Calculated properties

HSE06 run on Ni-Pd-In compound NiPdIn2 (Pmmm, #47), P4/mmm order (remark: doubtful: it includes the strain energy of another functional's geometry) finished: energy difference ΔE with respect to the Pmmm ordered configuration = 15.01 meV/atom
r²SCAN run on Ca2Ni3PdGe2P2 (C2, #5) finished: cell volume per atom = 15.9 A^3/atom
r²SCAN+D3(BJ) run on C18H10Cl2O2Se2 (P-1, #2), at 2 GPa finished: computed min. direct gap = 1.165 eV
PBEsol run on ErPdAs (F-43m), on the lattice of ErPdSb finished: magnetic moment = 0.91 μB/atom
PBEsol run on barium vanadium oxide Ba2VO3 (C2/m, #12) finished: magnetic moment = 0.00 μB/atom
r²SCAN run on Ta-Mo-Pd compound Ta2MoPd9 (P4/mmm, #123) finished: mass density = 12.70 g cm⁻³, average nearest-neighbor distance = 2.727 angstrom, a-axis lattice constant = 3.952 angstrom, cell parameter along the c axis = 11.85 angstrom, mean distance between the molybdenum site and the 12 closest atoms = 2.837 angstrom
DD-PBE0 run on Cl (C2/m, #12) finished: computed min. direct gap = 4.614 eV
r²SCAN+D3(BJ) run on SO3 (P-421c, #114), at 2 GPa finished: a-axis lattice constant = 9.003 angstrom, cell parameter along the c axis = 4.718 angstrom, mass density = 2.781 g cm⁻³, average nearest-neighbor distance = 1.453 angstrom, smallest first-neighbour distance of oxygen = 1.396 angstrom, largest O–ligand distance in the first coordination shell = 1.635 angstrom [observed: SO3 (gamma, Pna21) at ambient pressure: density = 2290 kg/m³ (263 K)]
r²SCAN run on Co-Ir compound CoIr3 (I4/mmm, #139) (remark: doubtful) finished: cell volume per atom = 13.6 A^3/atom
PBEsol run on rock-salt NaF (Fm-3m, #225), +1.6% biaxial strain in the (001) plane, other dimensions held finished: computed band gap = 6.02 eV [observed: unstrained NaF (Fm-3m): band gap = 11.5 eV]
WC run on Lu-Au compound LuAu2 (P6/mmm, #191) finished: DOS within ~0.2 eV of EF = 0.621 states/eV per atom, average vF = 5.950 10⁵ m/s
vdW-DF2 run on nickel platinum selenide NiPtSe2 (Pnnm, #58) finished: DOS within ~0.2 eV of EF = 0.608 states/eV per atom
r²SCAN run on Pb5Se5Te (C2/m, #12) finished: E_f = -0.45 eV atom⁻¹
MACE-MPA-0 (machine-learned potential) run on ZnGa2GeO6 (P4/mmm) (remark: without LO-TO splitting) finished: top zone-centre optical mode = 740 cm-1
PBEsol run on titanium vanadium aluminum carbide Ti5VAlC3 (R3m, #160), +1% uniaxial strain along [0001], other dimensions held finished: average nearest-neighbor distance = 2.239 angstrom, smallest first-neighbour distance of titanium = 2.048 angstrom, largest Ti–ligand distance in the first coordination shell = 2.170 angstrom
PBEsol run on sodium zinc arsenide NaZn4As3 (P4/mmm, #123) finished: cell volume per atom = 20.2 A^3/atom [observed: NaZn4As3 (R-3m): volume = 20.61 Å³/atom (200 K, diffraction)]
r²SCAN run on rubidium potassium sodium antimonide RbKNaSb (P-3m1, #164) finished: θD from the mean sound velocity = 177.8 K
revTPSS run on CuNCO (Cm, #8) finished: computed band gap = 2.32 eV
PBEsol run on titanium niobium silicide Ti3NbSi2 (Cmme, #67) finished: E_f = -0.73 eV atom⁻¹
HSE06 run on nickel gallium oxide NiGaO3 (P63/mmc, #194), on the lattice of MnGaO3 finished: computed band gap = 0.00 eV
rev-vdW-DF2 run on copper oxide CuO (Cmce, #64), on the lattice of SnO finished: average nearest-neighbor distance = 1.935 angstrom, mean distance between the copper site and the 4 closest atoms = 2.170 angstrom
HSE06 run on Zr-Cu-Mg compound ZrCu4Mg (F-43m, #216) finished: compression modulus = 112 GPa
HSE06 run on ilmenite-type CaSnO3, +0.75% shear strain between [1-100] and [11-20] finished: strong-absorption onset (α = 10 μm⁻¹) = 5.380 eV, reflectivity R(λ = 589 nm) = 8.822 %, n(589 nm) = 1.845, optical extinction coefficient at a wavelength of 589 nm = 0.000, n(193 nm) = 2.200, optical extinction coefficient at a wavelength of 193 nm = 0.331
r²SCAN run on Pu2Pd2In (P4/mbm) (remark: not the ground state) finished: DOS within ~0.2 eV of EF = 1.137 states/eV per atom, spin polarization near EF = 44.41 %, maximum local spin moment = 4.894 μ_B
LDA run on FePt3 (I4/mmm), -1.5% biaxial strain in the (001) plane finished: DOS within ~0.2 eV of EF = 1.184 states/eV per atom, average vF = 2.910 10⁵ m/s, spin polarization near EF = -13.75 %, maximum local spin moment = 2.959 μ_B, magnetocrystalline anisotropy energy (positive for an easy axis) = -0.200 meV/atom, volumetric magnetocrystalline anisotropy Kmc (positive for easy axis, negative for easy plane) = -2.323 MJ/m³ [observed: FePt3 (Pm-3m): ordered moment = 3.3 μB (for Fe, in the phase with alternating ferromagnetic (110) sheets, on a bulk sample); FePt3 (chemically disordered, Fm-3m): magnetic anisotropy constant = 0.006 MJ/m³ (film, uniaxial Ku, disordered by ion irradiation)]
PBEsol run on Ti-Al-Mo compound TiAlMo12 (P2/m, #10), at 12 GPa finished: DOS within ~0.4 eV of EF = 0.593 states/eV per atom
r²SCAN+D4 run on C6H8N2O2 (P21/c, #14), +1.2% biaxial strain in the (001) plane finished: computed min. direct gap = 2.504 eV
r²SCAN run on iron zinc germanide Fe3ZnGe2 (P6/mmm, #191) finished: magnetic moment = 1.04 μB/atom
WC run on TlBiS2 (R3m) finished: E_f = -0.41 eV atom⁻¹
rev-vdW-DF2 run on Al3B5N5P3 (P3m1, #156) finished: DOS within ~0.4 eV of EF = 0.292 states/eV per atom
r²SCAN run on zirconium lithium germanide ZrLiGe (I4/mmm, #139) finished: mass density = 5.306 g cm⁻³, average nearest-neighbor distance = 2.740 angstrom, a-axis lattice constant = 3.826 angstrom, cell parameter along the c axis = 14.61 angstrom, mean distance between the lithium site and the 12 closest atoms = 2.883 angstrom
r²SCAN run on cesium iron sulfide Cs3FeS4 (I4/mmm, #139) (remark: not the ground state; doubtful: two programs disagree under PBEsol) finished: maximum local spin moment = 3.137 μ_B